Nb4Ru3Al [P4/mmm, tetragonal] was studied in r2SCAN, where its cell volume per atom equals 16.2 Å3/atom. In the lab, CuInSe2 (I-42d) shows a volume of 24.26 Å³/atom (diffraction). Within PBEsol, alpha-copper indium diselenide is found to have a cell volume per atom of 24.1 Å3/atom. beryllium peroxide [Pa-3, cubic] (biaxially strained by +1% in the (001) plane) was studied in PET-OMAD-S (machine-learned potential), where its cell volume per atom equals 6.6 Å3/atom. Within SCAN+rVV10, Ba2Sc2O5 [P4/mmm, tetragonal] is found to have a cell volume per atom of 15.6 Å3/atom.